Calculated properties

B1 ZrC, substitutional P on the C site, 1 in 16 by DFT-PBEsol -> substitution energy E$_{sub}$ 0.0 eV
Al$_2$GaB$_3$N$_6$ (Cm), neutral missing B atom (site 2 of 3), 36-atom cell, from the pure elements by SevenNet-0 (machine-learned potential) (remark: doubtful: it includes the strain energy of another functional's geometry) -> E$_{form}$ 6.7 eV
CoI$_2$ (P$\bar{3}$m1), two-dimensional (2D) nanosheet, 2 layers by DFT (LDA) -> net magnetic moment μ 0.4 μB/atom
Ga$_5$P$_4$Sb (Imm2) by PET-MAD-S 1.6 (machine-learned potential) -> E$_{form}$ -0.4 eV per atom
AlIn$_2$P$_2$Sb (Imm2), (100) surface plane, 8.4 Å film by PBEsol+D3(BJ) -> ionization potential 4.9 eV
Pb2CGe (R3m) by DFT-PBEsol -> E$_{form}$ 1.0 eV per atom
CdSnAs2 (R-3m), (11-20) surface, 8.0 Å film by DFT (LDA) -> density of states N(E) averaged over approximately E$_F$ ± 0.2 eV 0.443 states/eV per atom
Ga$_2$In$_2$SbP$_3$ (Fmm2) by DFT-PBEsol -> theoretical density 4.929 g/cm3, ⟨d$_{NN}$⟩ 2.453 Å, unit-cell parameter a 8.176 Å, b lattice parameter 8.247 Å, cell parameter along the c axis 11.67 Å, mean bond length at the Sb site for 4-fold coordination 2.679 Å
beta-Si$_3$N$_4$, (0001) surface plane, 7.3 Å film by DFT-r2SCAN -> calculated lowest direct bandgap 2.280 eV; vs lab value: bulk Si3N4 (cubic spinel, Fd-3m): band gap = 4.8 eV (powder, soft X-ray absorption and emission spectroscopy)
Ga$_2$Sc$_2$Li (P4/mbm), substitutional Y on the Sc site, 1 in 12 by DFT-PBE -> density of states N(E) averaged over approximately E$_F$ ± 0.4 eV 0.749 states/eV per atom
HfO$_2$ (Pca2$_1$), (100) surface plane, 10.4 Å film by rSCAN -> electron affinity (EA) 2.8 eV; vs lab value: HfO2 (phase not stated): electron affinity = 2.7 eV
ZnCdC2O6 (R-3) by DFT-PBEsol -> mean atomic volume 10 Å^3/atom
BiAsSeTe2, sheet by revTPSS (remark: doubtful: it includes the strain energy of another functional's geometry) -> E$_{form}$ -0.1 eV per atom
In$_4$CuAg (I422), (100) surface plane, 13.5 Å film by DFT-PBEsol -> ⟨d$_{NN}$⟩ 2.737 Å, z$_{max}$ − z$_{min}$ of the slab's atomic positions 12.29 Å, shortest interatomic contact 2.671 Å
wurtzite CdS (P6$_3$mc), neutral missing S atom, 36-atom cell, Cd-rich by DFT-PBE (remark: doubtful: it includes the strain energy of another functional's geometry) -> E$_{form}$ 1.0 eV
Ga2S3 (R-3), (11-20) surface, 9.3 Å film by HSE06@PBE (remark: doubtful: the cells may differ in a second way, such as a distortion that only some of them made, so their differences needn't come from the stated change) -> electron affinity (EA) 4.9 eV
Rb2SnBr3Cl3 (Fmm2), neutral Cl interstitial, 36-atom cell by DFT-HSE06 (remark: doubtful) -> calculated maximum gap around the Fermi energy 1.621 eV; vs lab value: undoped Rb2SnBr3Cl3 (alloy, Fm-3m): optical gap = 3.14 eV (diffuse reflectance)
SnCdCu$_2$TeS$_3$ (Cm) by PBE+D3 (remark: doubtful: it includes the strain energy of another functional's geometry) -> enthalpy of mixing ΔH$_{mix}$ from the I$\bar{4}$2m end members Cu$_2$CdSnTe$_4$ and Cu$_2$CdSnS$_4$ 21.48 meV/atom
3R graphite (C), two-dimensional (2D) nanosheet, 3 layers by HSE03 -> calculated E$_g$ 0.0 eV; vs lab value: C (graphene, P6/mmm): band gap = 0.26 eV (film, epitaxial monolayer on SiC, substrate-induced gap)
HfSnS4 (Imma), (110) surface, 5.2 Å film by DFT-r2SCAN -> ionization potential 6.2 eV
Ag3BO3 (R-3c), Hg substituting for Ag, 1 in 12 by DFT-PBE (remark: doubtful) -> cell parameter along the c axis 14.33 Å
Ga$_3$AlAs$_3$Sb (Pmm2) by rSCAN -> directional harmonic mean hole mass ⟨1/m$_h$*⟩⁻¹ 0.277 m_e
Sn$_2$GeSe$_6$ (C2/m), two-dimensional (2D) nanosheet, 1 layer by PBEsol+D3(BJ) -> electron affinity (EA) 5.5 eV
r-BN (R3m), sheet, 4 layers by LDA (VWN) -> calculated lowest direct bandgap 4.070 eV; vs lab value: BN (hexagonal (layered), P63/mmc): smallest direct gap = 6.42 eV (film, 300 K, photocurrent excitation spectroscopy)
MoW$_3$S$_2$Se$_6$ (Pm), neutral Mo antisite on the W site (site 2 of 3), 24-atom cell, from the pure elements by PBE+D3(BJ) -> E$_{form}$ -0.4 eV
Ta, (111) thin film, about 10 Å thick by DFT-PBE -> density of states N(E) averaged over approximately E$_F$ ± 0.2 eV 1.251 states/eV per atom
Na$_3$BSe$_3$ (C2/c) by DFT-r2SCAN -> directional harmonic mean hole mass ⟨1/m$_h$*⟩⁻¹ 1.502 m_e
VTa$_2$C$_3$ (P$\bar{3}$m1), (10$\bar{1}$0) surface plane, 10.8 Å film by revPBE (remark: doubtful: it includes the strain energy of another functional's geometry) -> γ$_{surf}$ 3.2 J m⁻²
In$_4$PAs$_3$ (Pm) by RPBE -> mean atomic volume 30 Å^3/atom
Bi$_2$SSe$_2$ (R$\bar{3}$m), two-dimensional (2D) nanosheet, 1 layer by DFT (LDA) -> cleavage energy 0.3 J m⁻²
O1-NiO$_2$, substitutional Cu on the Ni site, under -0.5% of biaxial strain in the (0001) plane, 1 in 9 by PBE+D3(BJ) (remark: doubtful) -> substitution energy E$_{sub}$ 2.2 eV
InAlY$_2$N$_4$ (Pmm2) by DFT-PBEsol -> theoretical density 6.247 g/cm3, ⟨d$_{NN}$⟩ 2.239 Å, unit-cell parameter a 3.263 Å, b lattice parameter 4.755 Å, cell parameter along the c axis 6.435 Å, mean bond length at the Y site for 6-fold coordination 2.369 Å